DFT results

formula; symmetry; system; experiment; theory; result
Hf2SSeTe2; Cm; -; -; PBE+D3(BJ); "length of lattice vector a 14.22 Å; unit cell dimension b 3.742 Å; lattice constant c 6.531 Å"
K2PdBr4; P4/mmm; Cu substituting for Pd, 16.7% Cu; -; PBEsol; "length of lattice vector a 7.326 Å; lattice constant c 4.263 Å; mean distance between the dopant and its 4 nearest neighbours 2.407 Å; ΔV/V (per-atom volumes) -0.218 %"
wurtzite AlP; P63mc; -; AlP (F-43m): density = 2.38 g/cm³ (298 K); PBEsol; "length of lattice vector a 3.861 Å; lattice constant c 6.338 Å; mass per unit volume 2.352 g/cm³; mean distance to the closest neighbouring atom 2.366 Å; minimum interatomic distance 2.366 Å"
Al2Cu; P2/m; -; -; PBEsol; "length of lattice vector a 4.704 Å; unit cell dimension b 2.769 Å; lattice constant c 6.546 Å"
BiSbSeTe2; Cm; -; -; r²SCAN+D3(BJ); "length of lattice vector a 7.366 Å; unit cell dimension b 4.250 Å; lattice constant c 20.44 Å"
FeAs2; Pnnm; -; a = 5.301, b = 5.986, c = 2.882 Å (diffraction, on the paper's own axes), density = 7.477 g/cm³ (loellingite, X-ray density); PBEsol; "length of lattice vector a 5.259 Å; unit cell dimension b 5.924 Å; lattice constant c 2.847 Å; mass per unit volume 7.701 g/cm³; mean distance to the closest neighbouring atom 2.332 Å; minimum interatomic distance 2.332 Å"
IrCoNiAl3; P4mm; Ge substituting for Al (next to 6 Al, 4 Ir and 4 Ni), 16.7% Ge; -; PBEsol; "length of lattice vector a 2.911 Å; lattice constant c 8.677 Å; mean distance between the dopant and its 14 nearest neighbours 2.702 Å; ΔV/V (per-atom volumes) 0.555 %"
Hf2Ta3NbC6; Pm; -; -; r2SCAN; "length of lattice vector a 5.539 Å; unit cell dimension b 3.197 Å; lattice constant c 7.823 Å"
Ba2ZnTeO6; Fm-3m; -; -; PBEsol; "length of lattice vector a 8.115 Å; mass per unit volume 7.005 g/cm³; mean distance to the closest neighbouring atom 2.144 Å; Ba–neighbour distance averaged over the 12 closest atoms 2.870 Å"
TiGeSi; F222; Zn_Si, substituted fraction x = 1/12; -; r2SCAN; "length of lattice vector a 4.915 Å; unit cell dimension b 8.442 Å; lattice constant c 8.670 Å; mean distance between the dopant and its 10 nearest neighbours 2.744 Å; ΔV/V (per-atom volumes) 0.711 %"
ScAlN2; Cm; biaxial ε_∥ = +1.5% in (10-10) ∥ {211}_cubic; -; PBEsol; "length of lattice vector a 5.564 Å; unit cell dimension b 3.298 Å; lattice constant c 5.750 Å"
HfSi2; C2/c; Al_Si (next to 4 Hf and 4 Si), substituted fraction x = 1/20; -; r2SCAN; "length of lattice vector a 3.670 Å; unit cell dimension b 14.58 Å; lattice constant c 3.642 Å; mean distance between the dopant and its 8 nearest neighbours 2.717 Å; ΔV/V (per-atom volumes) 0.405 %"
β-Bi2Pd; -; -; a = 3.362, c = 12.983 Å (β), density = 11.87 g/cm³ (β, X-ray density); PBE+D3(BJ); "length of lattice vector a 3.362 Å; lattice constant c 12.74 Å; mass per unit volume 12.10 g/cm³; mean distance to the closest neighbouring atom 2.967 Å; mean interlayer distance 6.369 Å"
TiNiSi4; R-3m; -; -; PBE; "length of lattice vector a 3.672 Å; lattice constant c 22.91 Å"
Cd4Hg2S3Se3; P3m1; Ga_Hg (next to 4 S), Ga doping level: 16.7%; -; PBE; "length of lattice vector a 4.308 Å; lattice constant c 20.97 Å; mean distance between the dopant and its 4 nearest neighbours 2.366 Å; ΔV/V (per-atom volumes) -0.537 %"
Fe2GeSi; P-6m2; As_Si (site 1 of 3), substituted fraction x = 1/9; -; PBEsol; "length of lattice vector a 4.877 Å; lattice constant c 7.685 Å; mean distance between the dopant and its 6 nearest neighbours 2.378 Å; ΔV/V (per-atom volumes) 0.410 %"